First-principles data

We ran DFT (PBEsol) on Hf2ZrSiO8 (Amm2) and found that its volumetric mass density is 7.849 g/cm³, its average nearest-neighbor distance ⟨dNN⟩ is 1.914 Å, its unit-cell parameter a is 3.641 Å, its b-axis length is 6.592 Å, its c-axis length is 10.65 Å and its ⟨dNN⟩ (Si site, 4-fold coordination) is 1.830 Å.

When ordered CdS0.5Se0.5 (R-3m) is calculated with DFT (PBEsol), the volumetric mass density is 6.679 g/cm³, the average nearest-neighbor distance ⟨dNN⟩ is 2.736 Å, the unit-cell parameter a is 3.891 Å and the ⟨dNN⟩ (Cd site, 6-fold coordination) is 2.754 Å.

When SbTe (P63/mmc) is calculated with PBE+D3(BJ), the volumetric mass density is 5.520 g/cm³, the average nearest-neighbor distance ⟨dNN⟩ is 3.039 Å, the unit-cell parameter a is 5.263 Å, the c-axis length is 6.253 Å and the minimum distance from Sb to any other atom is 3.039 Å.

When TiZr2Si (R-3m) is calculated with DFT (PBE) (remark: not the ground state), the volumetric mass density is 5.740 g/cm³, the average nearest-neighbor distance ⟨dNN⟩ is 2.892 Å, the unit-cell parameter a is 4.727 Å, the c-axis length is 11.59 Å and the ⟨dNN⟩ (Si site, 8-fold coordination) is 2.896 Å.

When LiLu4AlSe8 (F-43m) (+2.4% biaxial strain in the (110) plane) is calculated with DFT (PBEsol), the volumetric mass density is 6.259 g/cm³, the average nearest-neighbor distance ⟨dNN⟩ is 2.567 Å, the shortest center-to-vertex distance in the Lu coordination polyhedron is 2.710 Å, the longest Lu–neighbour distance in the first coordination sphere is 2.904 Å and the strain perpendicular to the (110) plane is -1.990 %.

We ran DFT (r2SCAN) on Zr2PtNiGe2 (P-4m2) and found that its volumetric mass density is 8.850 g/cm³, its average nearest-neighbor distance ⟨dNN⟩ is 2.574 Å, its unit-cell parameter a is 4.240 Å, its c-axis length is 6.068 Å and its ⟨dNN⟩ (Zr site, 10-fold coordination) is 2.850 Å.

When ordered Cd0.5Hg0.5S (Cm) is calculated with DFT (PBEsol), the volumetric mass density is 6.229 g/cm³, the average nearest-neighbor distance ⟨dNN⟩ is 2.531 Å, the unit-cell parameter a is 13.74 Å, the b-axis length is 4.148 Å, the c-axis length is 7.164 Å and the angle between the a and c axes of the conventional cell is 100.1 deg.

When MgSc2S4 (Fd-3m) (+3% biaxial strain in the (001) plane) is calculated with DFT (PBEsol), the volumetric mass density is 2.685 g/cm³, the average nearest-neighbor distance ⟨dNN⟩ is 2.487 Å, the shortest center-to-vertex distance in the Mg coordination polyhedron is 2.460 Å, the longest Mg–neighbour distance in the first coordination sphere is 2.460 Å and the strain perpendicular to the (001) plane is -4.637 %.

We ran DFT (PBEsol) on Mn7PtPd6 (P4/mmm) and found that its volumetric mass density is 10.03 g/cm³, its average nearest-neighbor distance ⟨dNN⟩ is 2.666 Å, its unit-cell parameter a is 2.922 Å, its c-axis length is 23.62 Å and its ⟨dNN⟩ (Mn site, 12-fold coordination) is 2.752 Å.

When α′-Ag3In (Pm-3m) is calculated with DFT (PBE), the volumetric mass density is 9.592 g/cm³, the average nearest-neighbor distance ⟨dNN⟩ is 2.994 Å, the unit-cell parameter a is 4.234 Å and the ⟨dNN⟩ (Ag site, 12-fold coordination) is 2.994 Å. Measurements on it find a = 4.144 Å (diffraction).

We ran DFT (PBEsol) on Ta3VSe10 (Amm2) and found that its volumetric mass density is 5.266 g/cm³, its average nearest-neighbor distance ⟨dNN⟩ is 2.361 Å, its unit-cell parameter a is 8.592 Å, its b-axis length is 8.616 Å, its c-axis length is 11.79 Å and its mean radius of the first coordination shell around the selenium site is 2.445 Å.

We ran DFT (PBE) on 3C-silicon carbide (-1% uniaxial strain along [001]) and found that its volumetric mass density is 3.187 g/cm³, its average nearest-neighbor distance ⟨dNN⟩ is 1.893 Å, its shortest center-to-vertex distance in the C coordination polyhedron is 1.893 Å, its longest C–neighbour distance in the first coordination sphere is 1.893 Å and its average strain perpendicular to the loading direction is 0.255 %. When unstrained SiC (3C, F-43m) is measured, the density is 3.22 g/cm³ (300 K).